DFT results

r2SCAN+rVV10 run on ordered Sr0.5Ca1.5GeO4 (Pm) finished: theoretical direct band gap = 3.463 eV
DFT (PBEsol) run on PtTiSr (P4/nmm) finished: elastic stiffness coefficient c33 = 54.29 GPa, elastic stiffness coefficient c44 = 25.09 GPa, orientationally averaged unscreened plasma frequency = 3.369 eV, in-plane Drude plasma frequency = 4.002 eV, ħω_p,c = 1.423 eV, orientationally averaged ρλ figure of merit = 15.82 10⁻¹⁶ Ω m²
SCAN run on Sc2AuIn (P4/mmm), at 2 GPa finished: cell volume per atom = 20 Å3/atom
r2SCAN+SOC run on Sr3Ga2SnSi (Imm2) finished: cell volume per atom = 29 Å3/atom
DFT (PBEsol) run on Cu2CaS2 (P-3m1) finished: lowest optical phonon frequency at Γ (imaginary shown as negative) = 77.89 cm^-1, lattice thermal conductivity (κxx + κyy + κzz)/3 at 300 K = 2.001 W/m-K, 300 K lattice thermal conductivity (LTC) transverse to the c axis = 2.161 W/m-K, κph ∥ c at 300 K = 1.680 W/m-K, lattice thermal conductivity (κxx + κyy + κzz)/3 at 300 K with one isotope per element = 2.007 W/m-K
DFT (PBEsol) run on PdTl2Cl6 (Fm-3m) finished: cell volume per atom = 25 Å3/atom
r2SCAN meta-GGA run on zinc blende cadmium(II) sulfide, +3% biaxial strain in the (111) plane finished: unit cell dimension a = 5.950 Å, theoretical density = 4.564 g/cm3, mean nearest-neighbour distance = 2.560 Å, minimum distance from S to its nearest neighbors = 2.560 Å, longest S bond length in the first coordination shell = 2.584 Å, strain perpendicular to the (111) plane = -2.694 % [lab value: unstrained CdS (cubic, F-43m): a = 5.832 Å (300 K), density = 4.82 g/cm³]
DFT-LDA run on 2H-tungsten(IV) sulfide (P63/mmc), +0.75% biaxial strain in the (0001) plane finished: strain energy = 1.877 meV/atom, mean in-plane normal stress in the tension-positive convention = 2.309 GPa
r2SCAN meta-GGA run on ordered AgCd0.5Zn1.5GaS4 (P1) finished: cell volume per atom = 21 Å3/atom
HSE06 hybrid DFT run on AlSc2N3 (I4/mmm), +2.25% uniaxial strain along [001] finished: theoretical direct band gap = 1.526 eV, strain energy = 4.946 meV/atom, uniaxial stress (tension positive) = 6.602 GPa
AM05 run on Al3Ti6C2N (Cm) finished: DOS near EF (about ±0.4 eV) = 0.445 states/eV per atom
r2SCAN-L run on InZr3C (Pm-3m) finished: formation energy per atom = -0.6 eV/atom
ωB97X run on 4H-carborundum, +2.4% uniaxial strain along [11-20] finished: theoretical direct band gap = 9.520 eV [lab value: unstrained SiC (3C, F-43m): smallest direct gap = 6.0 eV (298 K)]
PET-OMat-S (machine-learned potential) run on Cu3Au-type Mn3Ge, +1% biaxial strain in the (001) plane (remark: without LO-TO splitting) finished: maximum zone-center phonon frequency (no LO-TO splitting) = 305 cm^-1
DD-r2SCANH run on MgTiTeO6 (P312) finished: theoretical direct band gap = 5.142 eV
DFT-LDA run on ordered Sn0.5Ge0.125Si0.375 (Cm) (remark: doubtful) finished: electron effective mass = 0.13 m₀
r2SCAN meta-GGA run on NbInTlRbTe4 (I222), on the lattice of CsTlInNbTe4 finished: lowest optical phonon frequency at Γ (imaginary shown as negative) = 19.90 cm^-1, ε∞ (isotropic average) = 7.760, directionally averaged long-wavelength refractive index = 2.786
r2SCAN+rVV10 run on Sn2Hg3Se4Te (R3m) finished: cell volume per atom = 25 Å3/atom
HSE06 hybrid DFT run on Cr2ZrSiC4 (P3m1), on the lattice of TiCr2SiC4 finished: theoretical band gap Eg = 0.0 eV
DFT (PBEsol) run on ordered In0.5Ga0.5P0.5Sb0.5 (Pmm2) finished: lowest optical phonon frequency at Γ (imaginary shown as negative) = 28.70 cm^-1
DFT-LDA run on ZrSn3Te8 (P2/m) finished: formation energy per atom = -0.3 eV/atom
N12 run on rock-salt PbSe (Fm-3m), -2.4% uniaxial strain along [111] finished: cell volume per atom = 29 Å3/atom [lab value: unstrained PbSe (Fm-3m): volume = 28.45 Å³/atom (120 K, diffraction)]
DFT (PBEsol) run on Nb2AlLuO8 (Cm), on the lattice of LuGaNb2O8 finished: lowest optical phonon frequency at Γ (imaginary shown as negative) = 85.47 cm^-1, ε∞ (isotropic average) = 4.334, directionally averaged long-wavelength refractive index = 2.082
r2SCAN+rVV10 run on CuNi4Sc (F-43m), at 6 GPa finished: cell volume per atom = 12 Å3/atom